First-principles data

ScAl2Si in #63 was studied in DFT (r2SCAN), where its density of states within about 0.2 eV of the Fermi level equals 0.452 states/eV per atom.
ZrTiN2O in #12 was studied in r2SCAN+rVV10 (remark: doubtful: the cell and its end members may not have kept one structure), where its energy of mixing from Ti2N2O and Zr2N2O in the C2/m structure equals -45.96 meV/atom.
ScInS3 in Cmc21 was studied in r2SCAN+D3(BJ), where its calculated smallest direct gap equals 2.089 eV.
Within DFT-PBEsol, Rb2SeBr4I2 in #12 (remark: without LO-TO splitting) is found to have a top optical phonon of 213 cm-1.
Within HISS, Hf3NbRu2 in #119 is found to have a volume of 18 Å³/atom.
Within DFT-PBEsol, HfZrCN in #160 is found to have a density of states within about 0.2 eV of the Fermi level of 0.241 states/eV per atom, a mean Fermi velocity of 8.536 10⁵ m/s, a Drude plasma energy (mean over directions) of 6.641 eV, a Drude plasma energy (in the basal plane) of 6.687 eV, a Drude plasma energy (along c) of 6.549 eV and a resistivity times mean free path, ρλ (mean over directions) of 10.36 10⁻¹⁶ Ω m².
Al4SnO8 in #12 was studied in DFT-PBEsol, where its volume equals 11 Å³/atom.
Sr2YSbO6 in #12 was studied in MACE-MPA-0 (machine-learned potential), where its volume equals 15 Å³/atom.
BeCdHgS3 in #156 was studied in DFT (r2SCAN), where its hole mass (harmonic mean over directions) equals 0.414 m_e.
Within hybrid DFT (HSE06), SnGe4SSe4 in #160 is found to have an energy of formation of -0.2 eV/atom.
Experimentally, unstrained SiO2 (P3221) has a volume of 12.55 Å³/atom (diffraction). Within AM05, SiO2 in #182 (+2.4% uniaxial strain along [0001]) is found to have a volume of 16 Å³/atom.
Within PET-OMAD-S (machine-learned potential), Sc2In3AlN6 in #65 is found to have an energy of formation of -0.7 eV/atom.
Within DFT (LDA), VGeS4 in I41md (remark: doubtful: it includes the strain energy of another functional's geometry) is found to have an energy of formation of -0.5 eV/atom.
Within DFT (LDA), Cs2HOCl in #11 is found to have a mean electron mass of 0.39 m_e.
TaNb2Mo in #71 was studied in DFT-PBEsol, where its bulk modulus equals 212 GPa.
TaTiSi in #139 was studied in hybrid DFT (HSE06), where its volume equals 15 Å³/atom.